When EuGeSb2 (No. 156) is calculated with SevenNet-l3i5 (machine-learned potential) (remark: doubtful: it relaxed to a cell whose proportions differ from the given one's by over 8%), the ΔE_f is -0.15 eV atom⁻¹.
We ran r2SCAN on CaSeO4 (calcium selenate) (No. 63) (remark: doubtful) and found that its hole conductivity effective mass (directional harmonic mean) is 3.311 m0.
When hexagonal cadmium(II) selenide (P = 6 GPa) is calculated with bond-order (force field), the volume is 25.4 Å3/atom. Experimentally, CdSe (P63mc) at ambient pressure has a volume of 28.05 Å³/atom (diffraction).
When Sn4SSeTe2 (No. 6) is calculated with rev-vdW-DF2, the average electron effective mass is 0.21 m0.
We ran PBEsol on Fe3Ni2 (C2/m) (-2.25% uniaxial strain along [001]) and found that its total magnetic moment per atom is 1.71 Bohr magnetons per atom. Experiment gives unstrained Fe0.6Ni0.4 (alloy, Fm-3m) a saturation moment per atom of 1.673 μB (5 K, SQUID magnetometry).
We ran PET-MAD-S 1.6 (machine-learned potential) on the hafnium zirconium oxide Hf3ZrO8 (No. 25) (ε_[001] = +0.5%, uniaxial) and found that its volume is 11.2 Å3/atom.
When Fe4CoNi3 intermetallic (No. 99) (biaxially strained by -1.2% in the (100) plane) is calculated with PBEsol, the total magnetic moment per atom is 1.61 Bohr magnetons per atom.
We ran PBE+D3(BJ) on Zn3SSe2 (P3m1) (+1% uniaxial strain along [1-100]) and found that its hole conductivity effective mass (directional harmonic mean) is 0.276 m0.
We ran PET-MAD-S 1.6 (machine-learned potential) on PbSi7C4 (No. 156) (remark: doubtful: it includes the strain energy of another functional's geometry) and found that its ΔE_f is 0.15 eV atom⁻¹.
We ran GLLB-SC on the lead gallium oxide PbGa2O4 (No. 9) (biaxially strained by +1.5% in the (001) plane) (remark: doubtful) and found that its hole conductivity effective mass (directional harmonic mean) is 2.719 m0.
We ran PBEsol on cubic Laves phase erbium dialuminide and found that its total magnetic moment per atom is 0.83 Bohr magnetons per atom. Experiment gives it a saturation moment per atom of 2.37 μB (MgCu2 type (C15), 0 K).
We ran SevenNet-0 (machine-learned potential) on RuFe2Ni (P4/mmm) and found that its C11 is 185.2 GPa, its C12 is 213.2 GPa, its C13 is 164.3 GPa, its C33 is 202.0 GPa and its C44 is 58.07 GPa.